Calculated properties

According to mBJ, MgGeN₂ (magnesium germanium nitride) (space group P3m1) (remark: doubtful) has a directional harmonic mean hole mass ⟨1/m_h*⟩⁻¹ of 1.008 m_e. At the r2SCAN+rVV10 level, ZnAu (space group R3̄m) shows a D(E) averaged from about 0.2 eV below to about 0.2 eV above E_F of 0.290 states/eV per atom and a ⟨v_F⟩ of 11.47 10⁵ m/s. According to PBE, Rb2PbSnIBr5 (space group Pmmm) has a theoretical E_g of 0.69 eV. At the PBE level, HfNF (space group F4̄3m) shows a CBM effective mass of 1.11 m_e. According to LDA (VWN), wurtzite cadmium sulfide (space group P6₃mc) (+2% biaxial strain in the (0001) plane, other dimensions held) has a theoretical E_g of 0.86 eV. In the lab, unstrained CdS (P63mc) shows a band gap of 2.4 eV (295 K). According to PBEsol, AlPdHf (space group F4̄3m) (on the lattice of HfAuAl) has an average nearest-neighbor distance of 2.690 Å and an average distance from the Pd site to its 8 nearest neighbors of 2.690 Å. At the r2SCAN+D4 level, Cd2SSe (space group R3m) shows a CBM effective mass of 0.12 m_e. According to WC, CuAu-type PtNi has a D(E) averaged from about 0.2 eV below to about 0.2 eV above E_F of 1.507 states/eV per atom, a ⟨v_F⟩ of 3.261 10⁵ m/s, a spin polarization ratio near the Fermi energy of -39.82 % and a maximum local spin moment of 0.657 μ_B. As measured, Ni0.5Pt0.5 (alloy, Fm-3m) has an ordered moment of 0.28 μB (for Ni, magnetic diffuse neutron scattering). At the PET-OMAD-S (machine-learned potential) level, high-temperature clinoenstatite (magnesium metasilicate) (-0.5% uniaxial strain along [100]) shows an average volume per atom of 10.8 Å³ per atom. Experiment gives unstrained MgSiO3 (Pbca) a volume of 10.41 Å³/atom (diffraction). According to HSEsol, Sb₂Se₂Te (space group R3̄m) has a theoretical smallest valence-to-conduction band gap at the same k-point of 0.692 eV. At the PBE level, ZnNi₂Er₃B (space group Fd3̄m) shows an a of 12.72 Å. According to PBEsol, a sheet of ScSbSTe2 has a theoretical E_g of 1.02 eV.